1. MgCoZn2O6 in #146, at 5 GPa: LDA largest local spin magnetic moment μ_spin 1.160 μ_B
2. Mo3Ag4Cu in #10: rSCAN (remark: doubtful: it includes the strain energy of another functional's geometry) formation energy from the elements 0.52 eV atom⁻¹
3. CdZn4Se5 in I-4m2: r2SCAN formation energy from the elements -0.82 eV atom⁻¹
4. V4CrRu in #123: r2SCAN volume per atom 12.9 Å3/atom
5. PbCdZnSe3 in #156: PBEsol hole conductivity effective mass (directional harmonic mean) 0.586 mₑ
6. Ta3MoSi2 in #42: r2SCAN electronic density of states near the Fermi level (within about 0.2 eV) 0.726 states/eV per atom
7. CaWO4 in #88: HSE06 calculated bandgap 5.74 eV
8. SiS in Cmc21, +2.25% uniaxial strain along [100]: LDA volume per atom 20.8 Å3/atom
9. V2MoTiN4 in #187: r²SCAN+rVV10 formation energy from the elements -1.21 eV atom⁻¹
10. Au2HgGeTe2S2 in #5: r2SCAN (remark: doubtful: this method may have relaxed the cell to another structure than the given one) volume per atom 28.5 Å3/atom
11. LaIrSbO6 in P312: vdW-DF2 total magnetic moment per atom 0.11 μ_B/atom
12. beta-Al2TiO5, -2.4% biaxial strain in the (001) plane: PBEsol calculated smallest valence-to-conduction band gap at the same k-point 3.349 eV
13. MgHg4S2Se3 in #160, on the lattice of MgCd4S2Se3: HSE06 calculated smallest valence-to-conduction band gap at the same k-point 0.384 eV
14. trigonal Te in P3221: r2SCAN min. optical phonon freq. at Γ (imag. as negative) 81.79 cm-1
15. 2H-BaNiO3 in P63/mmc: HSE06 (remark: doubtful) CBM effective mass 1.34 mₑ
16. MgCd2HgTe4 in #156, P3m1 order with 10% unlike pairs: r2SCAN formation energy from the elements -0.59 eV atom⁻¹
17. Sr2PtI in #11: PBEsol electronic density of states near the Fermi level (within about 0.2 eV) 0.417 states/eV per atom
18. Ca3Cd2As4 in #12: r2SCAN Debye characteristic temperature from elastic data 272.3 K
19. YAuO2 in P63/mmc, -3% uniaxial strain along [11-20]: AM05 calculated bandgap 2.55 eV
20. Ag2O3 in #43, -2% biaxial strain in the (100) plane: r2SCAN volume per atom 12.2 Å3/atom; vs experimental value: unstrained Ag2O3 (Fdd2): volume = 12.36 Å³/atom (diffraction)
21. VNiGe in #187: SevenNet-l3i5 (machine-learned potential) volume per atom 12.9 Å3/atom
22. HfZrTiSnS8 in P2/m: rev-vdW-DF2 electronic density of states near the Fermi level (within about 0.4 eV) 0.126 states/eV per atom
23. Y2SiCrO8 in #82: PBEsol CBM effective mass 3.20 mₑ
24. VMnFeGa in #93: PBEsol bulk modulus B 233 GPa